{"compound": "C15 CaPd2", "space_group": "Fd-3m, no. 227", "system": "external pressure of 12 GPa", "method": "DFT (r2SCAN)", "electronic density of states near the Fermi level (within about 0.2 eV) [states/eV per atom]": 0.491, "melting point [K]": 1999, "experimental value": "CaPd2 (Fd-3m) at ambient pressure: melting point = 1573 K"}
{"compound": "wurtzite GaAs", "space_group": "P63mc", "method": "PBE+D3(BJ)", "isotropic shear modulus μ (Hill approximation) [GPa]": 41.73, "Hill-averaged Young's modulus [GPa]": 103.7, "energy relative to zinc blende [meV per atom]": 13.00, "experimental value": "GaAs (phase not stated): shear modulus = 46.6 GPa (isotropic average); GaAs (zincblende, F-43m): Young's modulus = 120 GPa"}
{"compound": "TiSiC2", "space_group": "P3m1", "method": "DFT (r2SCAN)", "remark": "doubtful", "electron effective mass [m₀]": 0.95}
{"compound": "PbSnSbBi", "space_group": "R3m", "system": "at 1 GPa", "method": "DFT-PBE", "volume change [%]": -2.773}
{"compound": "InGaAl2P3As", "space_group": "Amm2", "system": "Amm2 order with 50% unlike pairs", "method": "DFT-PBE", "mass density [g cm⁻³]": 3.695, "avg. NN distance rNN [Å]": 2.422, "cell length a [Å]": 8.030, "lattice constant b [Å]": 8.027, "c-axis lattice parameter [Å]": 11.33}
{"compound": "ZnTa2O6", "space_group": "C2/m, no. 12", "system": "external pressure of 20 GPa", "method": "PBE0@PBE", "calculated bandgap energy [eV]": 6.1, "experimental value": "ZnTa2O6 (Pbcn) at ambient pressure: band gap = 4.36 eV"}
{"compound": "TlGaSeTe", "space_group": "P-6m2, no. 187", "method": "r2SCAN+D4", "remark": "doubtful: it includes the strain energy of another functional's geometry", "heat of formation [eV atom⁻¹]": -0.3}
{"compound": "moissanite-6H (SiC)", "system": "-1.2% (11-20) biaxial strain", "method": "GFN1-xTB (tight binding)", "average volume per atom [Å3/atom]": 11, "experimental value": "unstrained SiC (6-layer polytype, P63mc): volume = 10.36 Å³/atom (diffraction)"}